{"formula": "PdHf5Ge2", "sg": "#63", "xc": "r2SCAN meta-GGA", "V/N [Å^3/atom]": 19.1}
{"formula": "Ta2Te2O11", "sg": "#14", "xc": "r2SCAN meta-GGA", "ρ [g/cm^3]": 7.47, "energy relative to competing phases [meV atom⁻¹]": 3, "energy of cohesion [eV/atom]": 5.38}
{"formula": "ScZrRu2", "sg": "Fm-3m", "xc": "r2SCAN meta-GGA", "ρ [g/cm^3]": 8.39, "energy relative to competing phases [meV atom⁻¹]": -10, "energy of cohesion [eV/atom]": 6.28, "electronic DOS g(E_F) [per eV per atom]": 0.39}
{"formula": "Mo3AlSi2ON8H3", "sg": "#8", "xc": "r2SCAN+D4", "ρ [g/cm^3]": 4.84, "energy relative to competing phases [meV atom⁻¹]": 20}
{"formula": "Zr2InTl3O10", "sg": "#31", "xc": "HSE06 hybrid DFT", "calculated lowest direct bandgap [eV]": 1.87, "calculated electronic band gap E_g with SOC included [eV]": 1.86}
{"formula": "ZrHfMgLi2N4", "sg": "#11", "xc": "r2SCAN meta-GGA", "ρ [g/cm^3]": 6.35, "energy relative to competing phases [meV atom⁻¹]": 13, "energy of cohesion [eV/atom]": 5.48}
{"formula": "LiHCO3", "sg": "P-1", "xc": "HSE06 hybrid DFT", "calculated bandgap energy [eV]": 7.40}
{"formula": "Cu2Pd3Ti (10-10) surface", "sg": "#164", "xc": "r2SCAN meta-GGA", "electron work function [eV]": 4.65}
{"formula": "RaAc11Sb4Te8", "sg": "P-3m1", "xc": "r2SCAN+rVV10", "compression modulus [GPa]": 53}
{"formula": "PtEr", "sg": "#194", "xc": "DFT (PBEsol)", "modulus of elasticity in shear [GPa]": 41, "elastic modulus (E) [GPa]": 110}
{"formula": "AlNaSiO4", "sg": "#82", "xc": "r2SCAN meta-GGA", "V/N [Å^3/atom]": 13.2, "expt.": "AlNaSiO4 (P32): volume 13.44 Å³/atom (300 K, diffraction)"}
{"formula": "AlCu2LaSe4", "sg": "#152", "xc": "r2SCAN meta-GGA", "heat of formation [eV/atom]": -1.10}
{"formula": "HfPb2O6", "sg": "#60", "xc": "r2SCAN meta-GGA", "magnetic moment [μ_B/atom]": 0.00}
{"formula": "Mg3CuYS5", "sg": "#58", "case": "V_{Cu} center", "xc": "r2SCAN, against HSE06's band edges", "depth of the donor charge transition level from the CBM [eV]": 2.33, "acceptor level position above E_v [eV]": 0.17, "deepest defect energy level (above the VBM or below the CBM, whichever is closer) [eV]": 0.17}
{"formula": "L10 PdFe (1 0 1) surface", "case": "slab: large", "xc": "RPBE", "E_ads(O) from RPBE [eV]": -0.05}
{"formula": "NbTa (1 1 1) surface", "sg": "#129", "xc": "r2SCAN meta-GGA", "electron work function [eV]": 4.01}
{"formula": "ReCuAgCl6", "sg": "#146", "xc": "HSE06 hybrid DFT", "calculated bandgap energy [eV]": 2.40}
{"formula": "Ta2BaKSi6O18", "sg": "#149", "xc": "r2SCAN meta-GGA", "ρ [g/cm^3]": 4.21, "energy of cohesion [eV/atom]": 6.53}
{"formula": "Ca3OBr6", "sg": "P-3", "xc": "HSE06 hybrid DFT", "calculated lowest direct bandgap [eV]": 4.55}
{"formula": "CuCaN", "sg": "#131", "xc": "r2SCAN meta-GGA", "heat of formation [eV/atom]": -0.66}
{"formula": "PdNbTa10", "sg": "#123", "xc": "r2SCAN meta-GGA", "electrical resistivity of a square nanowire 8 nm wide at 300 K (r2SCAN) [micro-ohm cm]": 27.6}
{"formula": "Bi3Sb2Cl15", "sg": "#9", "xc": "r2SCAN+rVV10", "modulus of elasticity in shear [GPa]": 10, "elastic modulus (E) [GPa]": 24}
{"formula": "NiCu7O4", "sg": "#166", "xc": "r2SCAN meta-GGA", "ρ [g/cm^3]": 6.27, "energy relative to competing phases [meV atom⁻¹]": 125, "energy of cohesion [eV/atom]": 4.06}
{"formula": "LuBa2BO2N2", "sg": "#123", "xc": "HSE06 hybrid DFT", "calculated lowest direct bandgap [eV]": 3.25, "calculated electronic band gap E_g with SOC included [eV]": 2.88}